[r2SCAN meta-GGA] Sc₄GeSe₃ (P2/c, #13): electronic density of states near the Fermi level (within about 0.4 eV) = 0.426 states/eV per atom, total energy with respect to the I4/mmm-ordered phase = 1.451 meV atom⁻¹
[PBEsol+D3(BJ)] NaAg₂AlF₆ (Fm-3m, #225): effective mass of electrons = 0.46 m0
[PBEsol+SOC] PuPt (Cmcm): net magnetization = 2.43 μB per atom [experiment: saturation moment per atom = 0.11 μB (magnetisation)]
[DFT-LDA] D03-ordered triiron aluminide, -2.4% strain applied along the [111] axis (remark: doubtful): volume per atom = 10.4 A^3/atom
[DFT (PBEsol)] germanium diselenide (GeSe₂) (Pbcn, #60): ρ = 5.636 g/cm3, average nearest-neighbour interatomic distance = 2.524 Å, unit cell dimension a = 5.694 Å, length of lattice vector b = 6.661 Å, unit cell dimension c = 7.164 Å, mean bond length between the Se site and its 3 nearest neighbours = 2.642 Å [experiment: GeSe2 (amorphous): density = 4.16 g/cm³ (293 K)]
[r2SCAN meta-GGA] ZnAl₄As₄Se (R3m, #160): effective mass of electrons = 0.34 m0
[HSE06+D3] Ga₂IBr (C2/m, #12), under biaxial strain of -0.8% in the (001) plane: theoretical electronic band gap = 1.27 eV
[vdW-DF3-opt1] GeSb₄STe₆ (P-3m1, #164): volume per atom = 29.9 A^3/atom
[PET-OMat-S (machine-learned potential)] TiRu₄Ge₃ (I4/mmm, #139): c44 = 51.43 GPa, polycrystalline Poisson's ratio ν (Hill average) = 0.337, longitudinal sound speed in the polycrystalline material = 5.620 km/s, vt (polycrystal) = 2.787 km/s, Debye temperature ΘD from the average sound velocity = 386.2 K
[DFT (PBEsol)] Cs₂LiYI₆ (Fm-3m, #225): effective mass of electrons = 0.82 m0
[DFT (PBEsol)] MnPtTe (R3m), -1.5% uniaxial strain along [1-100]: electronic density of states near the Fermi level (within about 0.4 eV) = 0.314 states/eV per atom, max. atomic spin moment ms = 4.036 μB, strain energy = 0.604 meV atom⁻¹, uniaxial tensile stress (negative in compression) = -0.725 GPa
[r2SCAN meta-GGA] HfZrGa₂ (C2, #5), under biaxial strain of -4.5% in the (100) plane: electronic density of states near the Fermi level (within about 0.4 eV) = 0.539 states/eV per atom, strain energy = 70.09 meV atom⁻¹, mean in-plane stress (negative in compression) = -13.51 GPa